DFT results

With vdW-DF-cx, we obtain for the (11-20) surface plane of ClCsIRb (R3m) (10.2 Å slab) a theoretical bandgap of 3.8 eV.
With DFT (PBE), we obtain for the (010) surface plane of Ag2GeS3 (Cmc2_1) (3.5 Å slab) a theoretical bandgap of 1.4 eV. Measurements on bulk Ag2GeS3 (Cmc21) find a band gap of 1.98 eV (optical absorption edge).
Calculations on an ultrathin sheet of tantalum(IV) selenide (P6_3/mmc) (1-layer-thick film) with r²SCAN+rVV10 yield a theoretical bandgap of 0.0 eV. In experiments on bulk TaSe2 (P63/mmc), the band gap is 0 eV (a metal, no gap).
With PBE0, we obtain for Hf2ZrTiO8 (Pmmm) a theoretical bandgap of 4.5 eV.